DFT results

We ran DFT (r2SCAN) on Ni2La2Se [P6_3/mmc] (remark: the magnetic order is undecided) and found that its largest atomic moment is 0.33 μB, its magnetisation is 0.04 T, its size of the spin polarisation at Fermi level is 49 % and its lead of parallel spins over the best other order is 1 meV per magnetic atom.
We ran DFT (r2SCAN) on Pt2PdCo2 [Cmmm] and found that its largest atomic moment is 2.24 μB, its magnetisation is 0.89 T, its size of the spin polarisation at Fermi level is 57 % and its lead of parallel spins over the best other order is 11 meV per magnetic atom.
When Li2Ni2Mo3O12 [P-1] is calculated with r2SCAN+U, the largest atomic moment is 1.70 μB, the magnetisation is 0.00 T and the lead of parallel spins over the best other order is -1.6 meV per magnetic atom.
We ran r2SCAN+rVV10 on Mn2TaSe6 [C2/m] and found that its largest atomic moment is 3.50 μB, its magnetisation is 0.40 T, its size of the spin polarisation at Fermi level is 77 % and its lead of parallel spins over the best other order is 19 meV per magnetic atom.
We ran DFT (r2SCAN) on Cr2PdO6 [P4_2/mnm] and found that its largest atomic moment is 1.66 μB, its magnetisation is 0.00 T, its size of the spin polarisation at Fermi level is 0.00 % and its lead of parallel spins over the best other order is -6.4 meV per magnetic atom.
We ran DFT (r2SCAN) on Ta2Ti2Sc9C11 [P-1] (remark: the magnetic order is undecided) and found that its largest atomic moment is 0.05 μB, its magnetisation is 0.04 T and its size of the spin polarisation at Fermi level is 99 %.
When CoFeMn [P2_1/m] is calculated with DFT (r2SCAN), the largest atomic moment is 3.47 μB, the magnetisation is 2.57 T, the size of the spin polarisation at Fermi level is 36 % and the lead of parallel spins over the best other order is 14 meV per magnetic atom.
Experiment gives FeAsO4 (P21/c) an ordered moment of 4.01 μB (for Fe, 4.2 K, time-of-flight neutron powder diffraction). When FeAsO4 [Pnma] is calculated with r2SCAN+U, the largest atomic moment is 3.96 μB, the magnetisation is 0.00 T and the lead of parallel spins over the best other order is -62 meV per magnetic atom.
When Ni5O6 [C2/m] is calculated with r2SCAN+U (remark: the magnetic order is undecided), the largest atomic moment is 1.66 μB, the magnetisation is 0.22 T and the lead of parallel spins over the best other order is -46 meV per magnetic atom.
When Mn2NiMgO6 [R-3] is calculated with r2SCAN+U, the largest atomic moment is 2.62 μB, the magnetisation is 0.49 T and the lead of parallel spins over the best other order is -40 meV per magnetic atom.
We ran hybrid DFT (HSE06) on WCuGdKO6 [P2_1] and found that its largest atomic moment is 6.86 μB, its magnetisation is 0.00 T and its lead of parallel spins over the best other order is -3 meV per magnetic atom.
When ReMnAsO7 [P-3] is calculated with r2SCAN+U+rVV10, the largest atomic moment is 4.19 μB, the magnetisation is 0.00 T and the lead of parallel spins over the best other order is -5 meV per magnetic atom.
Experimentally, TiCoLa2O6 (P21/c) has an ordered moment of 2.88 μB (for Co, 1.5 K, neutron powder diffraction). We ran r2SCAN+U on double perovskite TiCoLa2O6 and found that its largest atomic moment is 2.61 μB, its magnetisation is 0.00 T and its lead of parallel spins over the best other order is -4 meV per magnetic atom.
Experimentally, Co0.5Ni0.5 (alloy, Fm-3m) has a saturation moment per atom of 1.14 μB. Experimentally, NiCo (alloy, Fm-3m) has an ordered moment of 1.8 μB (for Co, neutron diffuse scattering). When NiCo [R-3m] is calculated with DFT (r2SCAN), the largest atomic moment is 1.96 μB, the magnetisation is 1.39 T, the size of the spin polarisation at Fermi level is 73 % and the lead of parallel spins over the best other order is 95 meV per magnetic atom.
We ran DFT (r2SCAN) on CoNbGe [Pnma] (remark: the magnetic order is undecided) and found that its largest atomic moment is 0.58 μB, its magnetisation is 0.00 T, its size of the spin polarisation at Fermi level is 0.00 % and its lead of parallel spins over the best other order is -3 meV per magnetic atom.
When CoO2 [P-3c1] is calculated with r2SCAN+U+rVV10, the largest atomic moment is 1.04 μB, the magnetisation is 0.00 T and the lead of parallel spins over the best other order is -17 meV per magnetic atom.
When Ni2Mg [P6_3/mmc] is calculated with DFT (r2SCAN) (remark: the magnetic order is undecided), the largest atomic moment is 0.52 μB, the magnetisation is 0.22 T, the size of the spin polarisation at Fermi level is 57 % and the lead of parallel spins over the best other order is 2 meV per magnetic atom.
When Ir4Pt3PdNi8O32 [Pmmm] is calculated with DFT (r2SCAN), the largest atomic moment is 1.46 μB, the magnetisation is 0.01 T, the size of the spin polarisation at Fermi level is 16 % and the lead of parallel spins over the best other order is -16 meV per magnetic atom.
We ran DFT (r2SCAN) on MoSn15Ge8Si8 [C2] and found that its largest atomic moment is 1.31 μB, its magnetisation is 0.00 T and its lead of parallel spins over the best other order is -11.4 meV per magnetic atom.
We ran DFT (r2SCAN) on Al14Co16SiB [Cm] and found that its largest atomic moment is 0.64 μB, its magnetisation is 0.00 T and its size of the spin polarisation at Fermi level is 0.00 %.
When CrAlBeO4 [P4_122] is calculated with DFT (r2SCAN), the largest atomic moment is 2.33 μB, the magnetisation is 0.00 T and the lead of parallel spins over the best other order is -124 meV per magnetic atom.
When InSc15Fe7MgS32 [R3m] is calculated with DFT (r2SCAN), the largest atomic moment is 3.34 μB, the magnetisation is 0.04 T and the lead of parallel spins over the best other order is -12.4 meV per magnetic atom.
We ran DFT (r2SCAN) on CrFeCa6N6 [R3] and found that its largest atomic moment is 2.73 μB and its magnetisation is 0.11 T.
We ran DFT (r2SCAN) on Cu2Nd2O5 [Pbam] (remark: 4f moments left out) and found that its largest atomic moment is 0.52 μB, its magnetisation is 0.00 T and its lead of parallel spins over the best other order is -98 meV per magnetic atom.